| Crystal | Symmetry | lab value | Functional | Remark | Formation energy per atom [eV per atom] |
|---|---|---|---|---|---|
| PtIr2PdGe2Si2 | Pm | - | PBEsol | - | -0.6 |
| monoclinic Ge₄N₈SiSn | C2/m | - | PBE+D3(BJ) | doubtful: it includes the strain energy of another functional's geometry | -0.1 |
| BaFe2PAs | I4mm | - | LDA | doubtful: it includes the strain energy of another functional's geometry | -0.8 |
| trigonal Te₂Zr | P3̄m1 | formation enthalpy = -294.1 kJ/mol (powder, 298.15 K, fluorine combustion calorimetry) | LDA | doubtful: it includes the strain energy of another functional's geometry | -0.9 |